First-principles data

evGW0 gives zinc-blende BeSe (F-43m) a computed E_gap of 4.39 eV. Experiment gives it a band gap of 4.2 eV.

rev-vdW-DF2 predicts that HgZrS2 (P-1) has a computed E_gap of 0.00 eV.

HSE gives BeK4P2 (R-3m, #166) a computed E_gap of 1.89 eV.

r²SCAN predicts that In2PbO5 (Pnma, #62) has a computed E_gap of 0.43 eV.

HSE gives Na5ReO6 (C2/m) a computed E_gap of 3.74 eV.

HSE gives PrPa2O6 (P-3m1) (remark: 4f levels left out) a computed E_gap of 0.00 eV.

rev-vdW-DF2 gives Nd2N (R-3m, #166) (remark: 4f levels left out) a computed E_gap of 0.00 eV.

HSE gives SrIn2O4 (Fd-3m) a computed E_gap of 3.31 eV. In experiments on SrIn2O4 (Pnma), the optical gap is 3.8 eV (from a Tauc plot, at an unstated temperature, by diffuse reflectance, on a powder).